{"formula": "Al₂NP", "sg": "R3m", "case": "-1.5% isotropic strain within the (0001) plane", "xc": "PBEsol", "lowest optical phonon at the zone centre (negative if imaginary) [cm⁻¹]": 145.1}
{"formula": "galena (PbS)", "sg": "Fm-3m", "case": "+1.5% biaxial strain in the (001) plane, other dimensions held", "xc": "PET-OMat-S (machine-learned potential)", "lowest optical phonon at the zone centre (negative if imaginary) [cm⁻¹]": -42.31}
{"formula": "ScSb₃Se₂Te₄", "sg": "R3m", "xc": "MACE-MPA-0+D3(BJ) (machine-learned potential)", "lowest optical phonon at the zone centre (negative if imaginary) [cm⁻¹]": 22.40}
{"formula": "CaPbF₄", "sg": "P4/nmm", "xc": "PET-MAD-S 1.6+D3(BJ) (machine-learned potential)", "lowest optical phonon at the zone centre (negative if imaginary) [cm⁻¹]": -95.77}
{"formula": "Zr₅AgSn₃", "sg": "P6₃/mcm", "xc": "SevenNet-l3i5 (machine-learned potential)", "lowest optical phonon at the zone centre (negative if imaginary) [cm⁻¹]": 24.92}
{"formula": "ScYO₃", "sg": "Cm", "xc": "PBEsol", "lowest optical phonon at the zone centre (negative if imaginary) [cm⁻¹]": 56.74, "mean electronic relative permittivity": 4.435, "long-wavelength refractive index (mean over directions)": 2.106}
{"formula": "ordered Ga₀.₅Al₀.₅N", "sg": "Pmc2₁", "xc": "PBEsol", "lowest optical phonon at the zone centre (negative if imaginary) [cm⁻¹]": 140.1, "mean electronic relative permittivity": 5.125, "long-wavelength refractive index (mean over directions)": 2.264, "measured": "Ga0.5Al0.5N (alloy, P63mc): electronic permittivity = 4.4 (film, in the basal plane, infrared ellipsometry)"}
{"formula": "ScGa₂AlN₄", "sg": "Pm", "xc": "PET-OMAD-S+D3(BJ) (machine-learned potential)", "lowest optical phonon at the zone centre (negative if imaginary) [cm⁻¹]": 135.3}
{"formula": "InS", "sg": "P6₃/mmc", "case": "in the InSe lattice", "xc": "PBE+D3(BJ)", "lowest optical phonon at the zone centre (negative if imaginary) [cm⁻¹]": 13.35}
{"formula": "Al3P2As", "sg": "I-4m2", "xc": "GFN1-xTB (tight binding)", "lowest optical phonon at the zone centre (negative if imaginary) [cm⁻¹]": 81.99}
{"formula": "ordered Si₀.₅Ge₀.₅", "sg": "Cm", "xc": "GFN1-xTB (tight binding)", "lowest optical phonon at the zone centre (negative if imaginary) [cm⁻¹]": 76.49}
{"formula": "GaAs", "case": "[111] axis strained by +2%, remaining dimensions unchanged", "xc": "bond-order (force field)", "lowest optical phonon at the zone centre (negative if imaginary) [cm⁻¹]": 297.4}
{"formula": "ordered PdGe₀.₂₅Si₀.₇₅", "sg": "R3", "xc": "PET-OMat-S (machine-learned potential)", "lowest optical phonon at the zone centre (negative if imaginary) [cm⁻¹]": 66.55}
{"formula": "CdZnSeTe", "sg": "P3m1", "xc": "PET-OMAD-S (machine-learned potential)", "lowest optical phonon at the zone centre (negative if imaginary) [cm⁻¹]": 35.35}
{"formula": "Y₂GaSn₂As", "sg": "Amm2", "xc": "PET-OMAD-S (machine-learned potential)", "lowest optical phonon at the zone centre (negative if imaginary) [cm⁻¹]": 44.75}
{"formula": "B20 CoSi", "sg": "P2₁3", "case": "+1% isotropic strain within the (111) plane", "xc": "PET-MAD-S 1.6 (machine-learned potential)", "lowest optical phonon at the zone centre (negative if imaginary) [cm⁻¹]": 179.2}
{"formula": "SnMoTeO₈", "sg": "P3m1", "xc": "PBE+D3(BJ)", "lowest optical phonon at the zone centre (negative if imaginary) [cm⁻¹]": -93.21, "mean electronic relative permittivity": 3.718}
{"formula": "RhCu₃Al₈", "sg": "C2", "xc": "SevenNet-0 (machine-learned potential)", "lowest optical phonon at the zone centre (negative if imaginary) [cm⁻¹]": 48.69}
{"formula": "MgCoGeO4", "sg": "Imma", "xc": "rigid-ion Morse (force field)", "lowest optical phonon at the zone centre (negative if imaginary) [cm⁻¹]": 153.4}
{"formula": "MoSSe", "sg": "P6₃mc", "case": "uniaxial strain ε = +1.6% along [11̄00]", "xc": "LDA", "lowest optical phonon at the zone centre (negative if imaginary) [cm⁻¹]": 30.88}
{"formula": "InAgO", "sg": "P4/mmm", "xc": "SevenNet-l3i5 (machine-learned potential)", "lowest optical phonon at the zone centre (negative if imaginary) [cm⁻¹]": -175.7}
{"formula": "SnSiGe2", "sg": "P3m1", "case": "+1.2% uniaxial strain along [11-20]", "xc": "PET-MAD-S 1.6+D3(BJ) (machine-learned potential)", "lowest optical phonon at the zone centre (negative if imaginary) [cm⁻¹]": 41.93}
{"formula": "Sn2PbSi", "sg": "R3m", "xc": "PBE", "lowest optical phonon at the zone centre (negative if imaginary) [cm⁻¹]": 35.32}
{"formula": "CuPt-ordered In₀.₅Ga₀.₅As", "sg": "R3m", "case": "+2.4% isotropic strain within the (0001) plane", "xc": "PBE", "lowest optical phonon at the zone centre (negative if imaginary) [cm⁻¹]": 49.55}